{"compound": "Sn3Si5", "space_group": "P-43m, No. 215", "method": "mBJ", "calculated width of the largest electronic gap close to EF [eV]": 0.979, "calculated highest occupied to lowest unoccupied eigenvalue gap [eV]": 0.979}
{"compound": "PbGeO4", "space_group": "Cmmm, No. 65", "system": "neutral O-site vacancy (4-fold site), periodic cell with 24 atoms", "method": "r²SCAN0", "calculated width of the largest electronic gap close to EF [eV]": 2.201, "calculated highest occupied to lowest unoccupied eigenvalue gap [eV]": 2.201}
{"compound": "SnSi4C5", "space_group": "I-4m2, No. 119", "system": "P atom occupying a C lattice site (site 1 of 3), substituted fraction x = 1/25", "method": "PBE+D3", "calculated width of the largest electronic gap close to EF [eV]": 1.044, "calculated highest occupied to lowest unoccupied eigenvalue gap [eV]": 0.000}
{"compound": "half-Heusler ScPtSb", "system": "Ni atom occupying a Pt lattice site, substituted fraction x = 1/8", "method": "r2SCAN", "calculated width of the largest electronic gap close to EF [eV]": 0.568, "calculated highest occupied to lowest unoccupied eigenvalue gap [eV]": 0.568}
{"compound": "Ge5Si7", "space_group": "P3m1, No. 156", "method": "HSE06", "calculated width of the largest electronic gap close to EF [eV]": 0.932, "calculated highest occupied to lowest unoccupied eigenvalue gap [eV]": 0.932}
{"compound": "Cs2AgBiF6", "space_group": "Fm-3m, No. 225", "method": "HSE06", "calculated width of the largest electronic gap close to EF [eV]": 4.264, "calculated highest occupied to lowest unoccupied eigenvalue gap [eV]": 4.264}
{"compound": "orthorhombic lithium thiogallate", "system": "neutral antisite Li on the S sublattice (site 1 of 2), periodic cell with 32 atoms", "method": "HSE06@PBE", "calculated width of the largest electronic gap close to EF [eV]": 1.596, "calculated highest occupied to lowest unoccupied eigenvalue gap [eV]": 0.702, "net spin magnetic moment per cell [Bohr magnetons]": 1, "maximum local spin moment [Bohr magnetons]": 0.145, "measured": "undoped LiGaS2 (Pna21): band gap = 4.15 eV"}
{"compound": "MgCd2STe2", "space_group": "Imm2, No. 44", "system": "Al atom occupying a Cd lattice site (next to 2 S and 2 Te), 10% Al-doped, +2% (100) epitaxial strain ({100} in tetragonal indexing)", "method": "PBE", "calculated width of the largest electronic gap close to EF [eV]": 0.594, "calculated highest occupied to lowest unoccupied eigenvalue gap [eV]": 0.000}
{"compound": "melilite-type Ba2ZnGe2O7", "method": "HSE06", "calculated width of the largest electronic gap close to EF [eV]": 5.020, "calculated highest occupied to lowest unoccupied eigenvalue gap [eV]": 5.020}
{"compound": "SnSiS4", "space_group": "P-4m2, No. 115", "system": "Br atom occupying a S lattice site (next to 2 Si), substituted fraction x = 1/16", "method": "rVV10", "remark": "doubtful", "calculated width of the largest electronic gap close to EF [eV]": 0.573}
{"compound": "Mg2SO", "space_group": "P4/mmm, No. 123", "system": "biaxially strained by +0.5% in the (001) plane", "method": "PBEsol", "calculated width of the largest electronic gap close to EF [eV]": 3.088, "calculated highest occupied to lowest unoccupied eigenvalue gap [eV]": 3.088}
{"compound": "InAl2P3", "space_group": "P3m1, No. 156", "system": "Sn atom occupying an Al lattice site (site 1 of 2), substituted fraction x = 1/8", "method": "WC", "calculated width of the largest electronic gap close to EF [eV]": 0.716, "calculated highest occupied to lowest unoccupied eigenvalue gap [eV]": 0.000}
{"compound": "trigonal Se", "space_group": "P3221", "system": "neutral O interstitial, 27-atom cell", "method": "HSE06@PBE", "calculated width of the largest electronic gap close to EF [eV]": 0.982, "calculated highest occupied to lowest unoccupied eigenvalue gap [eV]": 0.982, "measured": "undoped Se (hexagonal, P3121): band gap = 1.74 eV (300 K)"}
{"compound": "Cd3Hg2S4Se", "space_group": "Cm, No. 8", "method": "r²SCAN+D4", "calculated width of the largest electronic gap close to EF [eV]": 0.382, "calculated highest occupied to lowest unoccupied eigenvalue gap [eV]": 0.382}
{"compound": "HfTi3O8", "space_group": "Cm, No. 8", "system": "Nb atom occupying a Ti lattice site (site 1 of 3), with 16.7% niobium", "method": "HSE06", "calculated width of the largest electronic gap close to EF [eV]": 3.732, "calculated highest occupied to lowest unoccupied eigenvalue gap [eV]": 0.000}
{"compound": "Sb4AsTe4Br", "system": "freestanding sheet", "method": "HSE06@PBE", "calculated width of the largest electronic gap close to EF [eV]": 1.040, "calculated highest occupied to lowest unoccupied eigenvalue gap [eV]": 1.040}
{"compound": "Sn3GeO8", "space_group": "Immm", "system": "As substituting for O (site 3 of 3), 1 in 16", "method": "r²SCAN+D3(BJ)", "calculated width of the largest electronic gap close to EF [eV]": 0.477, "calculated highest occupied to lowest unoccupied eigenvalue gap [eV]": 0.000}
{"compound": "wollastonite-1A (calcium metasilicate)", "system": "B atom occupying a Si lattice site (site 2 of 3), substituted fraction x = 1/6", "method": "HSE06@PBE", "calculated width of the largest electronic gap close to EF [eV]": 4.449, "calculated highest occupied to lowest unoccupied eigenvalue gap [eV]": 2.213, "net spin magnetic moment per cell [Bohr magnetons]": 1, "maximum local spin moment [Bohr magnetons]": 0.303}
{"compound": "YScSiO5", "space_group": "C2, No. 5", "system": "neutral Y interstitial, periodic cell with 32 atoms", "method": "HSE06+D3(BJ)-ATM", "calculated width of the largest electronic gap close to EF [eV]": 4.606, "calculated highest occupied to lowest unoccupied eigenvalue gap [eV]": 0.862, "net spin magnetic moment per cell [Bohr magnetons]": 1, "maximum local spin moment [Bohr magnetons]": 0.428}
{"compound": "In3Ga2AlP6", "space_group": "P3m1, No. 156", "system": "Ge atom occupying a P lattice site (site 3 of 6), with 5.56% germanium", "method": "PBEsol", "calculated width of the largest electronic gap close to EF [eV]": 0.261, "calculated highest occupied to lowest unoccupied eigenvalue gap [eV]": 0.000}
{"compound": "InGa5Sc2N8", "space_group": "P-42m", "system": "neutral O interstitial, 32-atom cell", "method": "r2SCAN", "calculated width of the largest electronic gap close to EF [eV]": 2.029, "calculated highest occupied to lowest unoccupied eigenvalue gap [eV]": 2.029}
{"compound": "hexagonal cesium cadmium bromide", "system": "Sb atom occupying a Cd lattice site, substituted fraction x = 1/6", "method": "PBEsol", "remark": "doubtful: the moment doesn't fit the electron count, so bands are partly filled on this k-mesh", "calculated width of the largest electronic gap close to EF [eV]": 2.931, "calculated highest occupied to lowest unoccupied eigenvalue gap [eV]": 0.000, "measured": "undoped CsCdBr3 (P63/mmc): optical gap = 4.1 eV (experimental value quoted from earlier work)"}
{"compound": "BiSbSeTe2", "system": "sheet", "method": "HSE06", "calculated width of the largest electronic gap close to EF [eV]": 0.918, "calculated highest occupied to lowest unoccupied eigenvalue gap [eV]": 0.918}
{"compound": "potassium tetrafluoroaurate", "space_group": "I4/mcm, No. 140", "method": "HSE06@PBE", "calculated width of the largest electronic gap close to EF [eV]": 4.445, "calculated highest occupied to lowest unoccupied eigenvalue gap [eV]": 4.445}
{"compound": "GeSi3O8", "space_group": "C2", "system": "neutral O vacancy (site 4 of 4), 24-atom cell", "method": "HSE06@PBE", "calculated width of the largest electronic gap close to EF [eV]": 6.146, "calculated highest occupied to lowest unoccupied eigenvalue gap [eV]": 6.146}
{"compound": "SnSe2", "space_group": "I-42d", "system": "As substituting for Se, 1 in 20", "method": "HSE06@PBE", "calculated width of the largest electronic gap close to EF [eV]": 1.325, "calculated highest occupied to lowest unoccupied eigenvalue gap [eV]": 1.325, "net spin magnetic moment per cell [Bohr magnetons]": 1, "maximum local spin moment [Bohr magnetons]": 0.290, "measured": "undoped SnSe2 (trigonal, P-3m1): band gap = 0.97 eV (indirect)"}
{"compound": "rutile magnesium fluoride", "space_group": "P4_2/mnm, No. 136", "system": "neutral F-site vacancy, 24-atom simulation cell, -1.6% equibiaxial strain parallel to (001)", "method": "HSE06@PBE", "calculated width of the largest electronic gap close to EF [eV]": 6.142, "calculated highest occupied to lowest unoccupied eigenvalue gap [eV]": 1.429, "net spin magnetic moment per cell [Bohr magnetons]": 1, "maximum local spin moment [Bohr magnetons]": 0.040, "measured": "undoped MgF2 (P42/mnm): band gap = 12.2 eV"}
{"compound": "PtZrSnSe6", "system": "Bi atom occupying a Sn lattice site in a sheet, substituted fraction x = 1/4", "method": "r2SCAN", "calculated width of the largest electronic gap close to EF [eV]": 0.955, "calculated highest occupied to lowest unoccupied eigenvalue gap [eV]": 0.000}
{"compound": "CdHgS2", "space_group": "R3m, No. 160", "system": "As atom occupying a S lattice site (next to 3 Cd and 1 Hg), substituted fraction x = 1/14", "method": "HSE06", "calculated width of the largest electronic gap close to EF [eV]": 0.563, "calculated highest occupied to lowest unoccupied eigenvalue gap [eV]": 0.239, "net spin magnetic moment per cell [Bohr magnetons]": 1, "maximum local spin moment [Bohr magnetons]": 0.174}
{"compound": "ScIn2AlO6", "space_group": "R3, No. 146", "method": "PBEsol", "calculated width of the largest electronic gap close to EF [eV]": 2.619, "calculated highest occupied to lowest unoccupied eigenvalue gap [eV]": 2.619}
{"compound": "zirconium diselenide", "space_group": "P-3m1, No. 164", "system": "Lu atom occupying a Zr lattice site, 25% Lu-doped, under +0.75% (0001) epitaxial strain", "method": "vdW-DF-cx", "calculated width of the largest electronic gap close to EF [eV]": 0.294, "calculated highest occupied to lowest unoccupied eigenvalue gap [eV]": 0.000, "measured": "undoped ZrSe2 (P-3m1): band gap = 1.2 eV"}
{"compound": "Cd2Zn2SSe3", "space_group": "Pm, No. 6", "system": "neutral Se-site vacancy (site 3 of 3), periodic cell with 32 atoms", "method": "HSE06@PBE", "calculated width of the largest electronic gap close to EF [eV]": 1.955, "calculated highest occupied to lowest unoccupied eigenvalue gap [eV]": 1.955}